Compound	Space group	System	Functional	Remark	Result	lab value
pyrite-type MgTe2	Pa-3	+3% biaxial strain in the (111) plane, other dimensions held	DFT (r2SCAN)	-	hole mass (harmonic mean over directions) 0.599 m_e; energy relative to the unstrained cell 15.40 meV/atom; mean in-plane stress, positive in tension 2.632 GPa	-
lutetium lead vanadium oxide LuPb2VO6	P4/mmm	-	DFT-PBEsol	-	volume 13.3 Å³ per atom	-
wurtzite silicon carbide	-	wurtzite input cell	DFT (LDA)	-	elastic constant C33 561.1 GPa; elastic constant C44 154.0 GPa; energy relative to the P63mc structure 3.33 meV/atom	-
Al2As5In5P2	R3m	-	MACE-MPA-0 (machine-learned potential)	without LO-TO splitting	highest zone-center phonon 334 cm⁻¹	-
GeN8Si4Sn	Pm	-3% biaxial strain in (001), no Poisson relaxation	GFN1-xTB (tight binding)	-	energy relative to the unstrained cell 24.75 meV/atom; mean in-plane stress, positive in tension -11.86 GPa	-
WN (tungsten mononitride)	P63mc	initial symmetry P63mc	RPBE	-	density of states within about 0.4 eV of the Fermi level 0.385 states/eV per atom	-
Cd4HgSe5	P3m1	+2.4% biaxial strain in the (0001) plane, other dimensions held	DFT (r2SCAN)	-	mean distance to the nearest neighbour 2.701 Å; shortest distance from Se to its first shell of neighbours 2.696 Å; longest distance from Se to its first shell of neighbours 2.725 Å	-
delta-GaSe	P63mc	+0.5% uniaxial strain along [11-20]	rev-vdW-DF2	-	electron effective mass 0.09 electron masses	unstrained GaSe (phase not stated): electron mass = 1.6 m_e (along c)
Ag2Se (silver selenide)	Cmce	-	DFT (r2SCAN)	doubtful: it relaxed to a cell whose proportions differ from the given one's by over 8%	volume 20.7 Å³ per atom	Ag2Se (P212121): volume = 19.86 Å³/atom (290 K, diffraction)
zinc-blende AlP	F-43m	+2.4% biaxial strain in the (110) plane	PBEsol0	-	computed band gap 2.75 eV	unstrained AlP (F-43m): band gap = 2.45 eV (300 K, indirect)
strontium titanium tin oxide Sr2TiSnO6	I4/m	ε_[100] = -1.6%, uniaxial	rigid-ion Morse (force field)	doubtful: this method may have relaxed the cell to another structure than the given one	energy relative to the unstrained cell 2.444 meV/atom; uniaxial stress, positive in tension -3.820 GPa	-
hexagonal diamond silicon	P63/mmc	biaxially strained by +3.6% in the (0001) plane	DFT (r2SCAN)	-	computed smallest direct gap 0.702 eV	unstrained Si (crystalline silicon, Fd-3m): smallest direct gap = 3.35 eV (E0' transition)
AgCuSn	I4mm	at 16 GPa	DFT (r2SCAN)	-	computed band gap 0.00 eV	-
lead hafnium titanium oxide Pb2HfTiO6	Pmm2	biaxially strained by +1.6% in the (001) plane	DFT-PBE	doubtful	electron effective mass 1.21 electron masses	-
Li3PS4 (lithium thiophosphate)	I-42m	ε_[110] = +2%, uniaxial	DFT (r2SCAN)	-	volume 19.6 Å³ per atom	-
Ta2O5 (tantalum pentoxide)	Pmm2	biaxially strained by +1% in the (001) plane	DFT-PBE	-	lattice constant a 3.905 Å; lattice constant b 7.490 Å; lattice constant c 6.195 Å; density 8.100 g/cm³; mean distance to the nearest neighbour 1.956 Å; shortest distance from Ta to its first shell of neighbours 1.929 Å	unstrained Ta2O5 (rhombic): density = 8.2 g/cm³
ordered Hf0.5Zr0.5O2	Cmmm	P = 4 GPa	AM05	-	volume 12.3 Å³ per atom	-
tiemannite (mercury selenide)	-	biaxially strained by -0.75% in the (001) plane	PET-OMAD-S (machine-learned potential)	without LO-TO splitting	highest zone-center phonon 128 cm⁻¹	unstrained HgSe (F-43m): highest zone-centre phonon = 133 cm⁻¹ (90 K, Raman scattering)
AlAs3Ga3Sb	P3m1	-	GFN1-xTB (tight binding)	-	volume 24.5 Å³ per atom	-
lithium tantalum niobium oxide Li2TaNbO6	C2	ε_[001] = +0.5%, uniaxial	DFT-PBEsol	-	electron effective mass 1.76 electron masses	-
Al3AsP2	P3m1	biaxially strained by -0.8% in the (0001) plane	DFT-PBEsol	-	strain normal to the (0001) plane 0.450 %	-
cubic aluminum antimonide	-	ε_[110] = -1.6%, uniaxial	DFT-PBEsol	-	static dielectric constant 13.1	unstrained AlSb (F-43m): static permittivity = 12.04
lead zinc sulfide PbZn4S5	I-4m2	-	DFT-PBEsol	doubtful: it includes the strain energy of another functional's geometry	formation energy -0.69 eV per atom	-
Mg3SeTe2	Imm2	biaxially strained by +0.75% in the (010) plane	CHGNet 0.3.0 (machine-learned potential)	-	volume 32.0 Å³ per atom	-